When monoclinic HfCr3Zn2N2 in Cm, monoclinic is calculated with DFT-PBEsol, the net spin moment is 0.3 μ_B/atom. We ran WC on cubic Sr2CaRuO6 in Fm-3m, cubic (remark: not the ground state) and found that its net spin moment is 0.2 μ_B/atom. We ran HISS on monoclinic gadolinium orthotantalate in P2/c, monoclinic and found that its net spin moment is 1.2 μ_B/atom. In experiments on GdTaO4 (C2/c), the saturation moment per atom is 1.147 μB (powder, saturating magnetisation at 2 K and 9 T). When monoclinic VHf2SeS5 in Cm, monoclinic is calculated with DFT (LDA), the net spin moment is 0.1 μ_B/atom. When a (111) film of Mn3Sb (about 9 Å thick, with Fe for the outermost Mn) is calculated with PBEsol+SOC, the net spin moment is 1.6 μ_B/atom. When the (111) surface of Cr2Pt6B in Fm-3m (13.8 Å film) is calculated with DFT-PBEsol, the net spin moment is 0.7 μ_B/atom. When an alpha-Sr2VO4(1 0 0) slab (t_film = 7.6 Å) is calculated with DFT-r2SCAN, the net spin moment is 0.1 μ_B/atom. When a rhombohedral Fe4Ni3(11-20) slab in R3m, rhombohedral (t_film = 4.9 Å) is calculated with DFT-PBEsol, the net spin moment is 1.9 μ_B/atom. We ran DFT-PBEsol on the (11-20) surface of NaFeH3 in P63/mmc (5.0 Å film) and found that its net spin moment is 0.4 μ_B/atom. We ran DFT-PBEsol on a tetragonal Fe2Pt5Ni3(1 1 0) slab in P4/mmm, tetragonal (t_film = 7.6 Å) and found that its net spin moment is 1.0 μ_B/atom. When an orthorhombic Ti6MoCo5(0 0 1) slab in Immm, orthorhombic (t_film = 6.3 Å) is calculated with DFT-PBEsol, the net spin moment is 0.0 μ_B/atom. When an orthorhombic Co4Ni(0 1 0) slab in Immm, orthorhombic (t_film = 5.2 Å) is calculated with DFT-HSE06 (remark: doubtful: the cells may be in different spin or electronic states, so their differences needn't come from the stated change), the net spin moment is 1.7 μ_B/atom. We ran DFT-r2SCAN on a film, in (110) orientation, of Ir5CoAl4 (~8 Å thick, outermost Co replaced by Cu) and found that its net spin moment is 0.2 μ_B/atom. When the (100) surface of CdVO3 in Pnma (21.4 Å film) is calculated with DFT-PBEsol, the net spin moment is 0.2 μ_B/atom. We ran DFT-r2SCAN on tetragonal HoAgTe2 in P-421m, tetragonal and found that its net spin moment is 1.0 μ_B/atom. When a tetragonal Fe4Co3Pd(1 0 0) slab in I4/mmm, tetragonal (t_film = 5.8 Å) is calculated with HISS, the net spin moment is 2.3 μ_B/atom.